Simulation summary

crystal; space group; case; functional; result; expt.
Bi12SiO20 (bismuth silicon oxide); No. 197; -; r²SCAN; energy of formation -1.5 eV per atom; -
La2Mo3O12 (lanthanum(III) molybdate); No. 15; -; HSE06; volume 15 Å³ per atom; volume 15.21 Å³/atom (diffraction)
Cu15B16Se31(OH); P1; -; r2SCANh; energy of formation -0.3 eV per atom; -
TiGeSi; No. 43; -; r²SCAN; "density 5.52 g/cm³; energy above competing phases 97 meV/atom; cohesive energy 4.84 eV/atom; states at Fermi level 0.36 per eV per atom"; -
cinnabar-type HgSe; P3221; -; r²SCAN; energy of formation -0.3 eV per atom; HgSe (F-43m): formation enthalpy -10.4 kcal/mol (298 K)
yttrium scandium oxide Y3ScO6; No. 148; -; r²SCAN; "density 4.80 g/cm³; energy above competing phases -5 meV/atom; cohesive energy 7.22 eV/atom"; -
Na5YSb4Te10; No. 88; -; r²SCAN; calculated band gap with spin-orbit coupling 1.24 eV; -
Sc6Mg6ReAu11Sn12; No. 6; -; r²SCAN; "density 8.61 g/cm³; energy above competing phases 79 meV/atom; cohesive energy 3.85 eV/atom; states at Fermi level 0.41 per eV per atom"; -
LiBaPd intermetallic; No. 62; -; r²SCAN; "shear modulus 13 GPa; Young's modulus 35 GPa"; -
SiS2 (silicon disulfide); No. 14; -; r2SCAN+rVV10; net moment 0.0 μB per atom; -
MnSi (manganese monosilicide); No. 62; (011) surface; r²SCAN; surface energy 1.6 J/m²; -
NbGe2 (niobium digermanide); No. 62; -; r²SCAN; "density 7.74 g/cm³; energy above competing phases 76 meV/atom; cohesive energy 4.97 eV/atom; states at Fermi level 0.52 per eV per atom"; NbGe2 (CrSi2 type, P6222): density 8.2 g/cm³ (x-ray density)
La15RuO16Se4S8; No. 25; -; r²SCAN; "largest atomic moment 1.60 μB; magnetisation 0.00 T; lead of parallel spins over the best other order -2 meV per magnetic atom"; -
Sr3BrCl5; No. 12; (10-1) surface; r2SCAN+rVV10; surface energy 0.3 J/m²; -
rubidium yttrium tantalum oxide RbY4TaO9; No. 11; -; r2SCAN+rVV10; "shear modulus 68 GPa; Young's modulus 174 GPa"; -
Co7AsP3; No. 139; -; r²SCAN; volume 12 Å³ per atom; -
scandium molybdenum indium carbide ScMo2In2C2; No. 194; (0001) surface; the study of adsorption in HSE06 (starting from r2SCAN's structures); "adsorption energy of C by HSE06 3.99 eV; adsorption energy of O by HSE06 0.23 eV; adsorption energy of C less that of O by HSE06 3.76 eV"; -
EuF2; Fm-3m; -; HSE06; "calculated least direct gap 2.64 eV; density 6.28 g/cm³; energy above competing phases -244 meV/atom"; density 6.495 g/cm³ (293 K)
gold indium selenide AuIn5Se8; No. 111; -; r2SCAN+rVV10; calculated band gap 0.4 eV; -
ScHfTi2N4; C2/m; -; r²SCAN; bulk modulus 262 GPa; -
NiHf7Ge16O48; No. 3; -; r²SCAN; net moment 0.0 μB per atom; -
TaPd6Al intermetallic; No. 194; -; r²SCAN; bulk modulus 209 GPa; -
TiMnIr2 intermetallic; No. 225; -; r²SCAN; volume 14 Å³ per atom; -
LaAgPd5ThS8; No. 25; -; PBEsol; energy of formation -1.0 eV per atom; -
lutetium magnesium oxide Lu2Mg3O6; No. 36; -; a search for hops corrected in HSE06 (with a learned potential, which alone relaxed some or all structures); migration barrier for interstitial Cu along the easiest path, by HSE06 1.90 eV; -
iron cobalt boride Fe2CoB3; No. 2; (021) surface; r²SCAN; surface energy 2.1 J/m²; -
manganese titanium oxide MnTi4O10; No. 88; -; r2SCAN+U; "shear modulus 70 GPa; Young's modulus 187 GPa"; -
CsCa4Hg2TlC16; P-3m1; -; r2SCAN+rVV10; "shear modulus 55 GPa; Young's modulus 136 GPa"; -
KTlSe2; I4/mcm; -; HSE06; calculated band gap 2.0 eV; -
alpha-Cu3V2O8; P-1; (1-10) surface; r2SCAN+U; surface energy 0.6 J/m²; -
Nb7Ir22Zn7 intermetallic; No. 47; -; r²SCAN; net moment 0.0 μB per atom; -
gadolinium bismuth oxide Gd16Bi2O27; No. 12; -; HSE06; calculated band gap 3.9 eV; -